Simulation summary

LiCd2AlS4 (space group I-42m) / DD-RSH-CAM / computed Eg (direct): 4.104 eV
LiZnNO4 (space group I-4) / r²SCAN+rVV10 / computed Eg (direct): 5.727 eV
Ca2AsH (space group P-3m1) / HSE06 hybrid DFT / computed Eg (direct): 1.520 eV
beta-InSe (space group P63/mmc), -1% uniaxial strain along [11-20] / RS-DDH / computed Eg (direct): 1.347 eV; vs lab value: InSe (P63/mmc): band gap 1.34 eV (as the energy of the lowest free exciton, at 17 K, by optical absorption, on a single crystal)
GaBr2I (space group C2/m) / MGGAC / computed Eg (direct): 3.992 eV
Sr3PbSe4 (space group P4/mmm) / HSE06 hybrid DFT / computed Eg (direct): 1.773 eV
Na2MgSnSe4 (space group I-4), at 0.5 GPa / r2SCAN meta-GGA / computed Eg (direct): 2.251 eV
MgCd2Hg2Se5 (space group I-4m2) / SCAN0 / computed Eg (direct): 1.651 eV
Kr (space group P6_3/mmc), at 3 GPa / vdW-DF3-opt1 / computed Eg (direct): 7.313 eV; vs lab value: Kr (Fm-3m) at ambient pressure: band gap 11.6 eV (exciton series limit in absorption and reflection)
cubic inverse perovskite Sr3SiO / HSE06 hybrid DFT / computed Eg (direct): 0.291 eV; vs lab value: Sr3SiO (Pnma): band gap 0.84 eV (powder, diffuse reflectance)
BeCdHgS3 (space group Cm) / HSE06 hybrid DFT / computed Eg (direct): 2.074 eV
CdHg2ZnTe4 (space group P-4m2) / HISS+SOC / computed Eg (direct): 0.827 eV